Computed values

According to r2SCAN meta-GGA, β-Y2Si2O7 in C2/m (-0.75% biaxial strain parallel to (100)) has an atomic volume of 12.9 Å^3/atom. As measured, unstrained Y2Si2O7 (C2/m) has a volume of 12.92 Å³/atom (280 K, diffraction). At the rSCAN level, cubic PdIn7Au4 in P-43m shows an atomic volume of 23.0 Å^3/atom. At the DFT (PBEsol) level, tetragonal ordered Ta0.5Nb0.5Ru2Ir in I4/mmm shows an atomic volume of 14.4 Å^3/atom. According to MACE-MPA-0 (machine-learned potential), rhombohedral AgLa2C in R-3m has an atomic volume of 25.0 Å^3/atom. According to HSE06 hybrid DFT, monoclinic InTlCs2Cl4 in P2/m has an atomic volume of 38.7 Å^3/atom. According to rVV10, trigonal HgGeTe in P3m1 has an atomic volume of 30.2 Å^3/atom. At the SCAN+rVV10 level, rhombohedral ScYO3 in R3c shows an atomic volume of 12.8 Å^3/atom. According to r2SCAN meta-GGA, monoclinic Ca6Si2SO in C2/m has an atomic volume of 24.3 Å^3/atom. At the WC level, BeZnSe2 in P3m1 (-1.5% uniaxial strain along [0001]) shows an atomic volume of 19.5 Å^3/atom. At the DFT (PBEsol) level, monoclinic HfSi2O6 in Cm shows an atomic volume of 9.7 Å^3/atom. At the MACE-MPA-0 (machine-learned potential) level, zinc-blende AlN shows an atomic volume of 10.7 Å^3/atom. Experimentally, AlN (P63mc) has a volume of 10.43 Å³/atom (diffraction). At the r2SCAN meta-GGA level, rhombohedral Y2NO in R-3m shows an atomic volume of 14.2 Å^3/atom. At the DFT (PBEsol) level, tetragonal W2Mo5Nb in P-4m2 shows an atomic volume of 15.9 Å^3/atom. According to r2SCAN meta-GGA, tetragonal AgIrSr2C in P4/mmm has an atomic volume of 23.4 Å^3/atom. According to r²SCAN+SOC, hexagonal ZnNb4C2P in P-6m2 has an atomic volume of 14.1 Å^3/atom. At the DFT-LDA level, triclinic AlIn2PSb2 in P1 shows an atomic volume of 28.6 Å^3/atom. At the HSE03 level, tetragonal ZnLa3N in P4/mmm shows an atomic volume of 24.8 Å^3/atom. According to HSE06+D3(BJ), monoclinic ordered Al2Se1.5S1.5 in Cm (uniaxial strain ε = +0.5% along [001]) has an atomic volume of 20.3 Å^3/atom. According to r2SCAN meta-GGA, tetragonal In4Sc3Hf in I4/mmm has an atomic volume of 22.0 Å^3/atom. At the revTPSS level, tetragonal AlNiCo2 in P4/mmm (at p = 3 GPa) shows an atomic volume of 10.9 Å^3/atom. According to DFT (PBEsol), orthorhombic IrSi2 in Pnnm has an atomic volume of 15.4 Å^3/atom. According to DFT (PBEsol), hexagonal Zn2CuLi in P6_3/mmc has an atomic volume of 14.2 Å^3/atom. According to MS0, Cu2InGaTe4 in I-4 has an atomic volume of 28.3 Å^3/atom. According to DFT-LDA, trigonal ZrHf2S3Se3 in P3m1 (at p = 2 GPa) has an atomic volume of 21.0 Å^3/atom.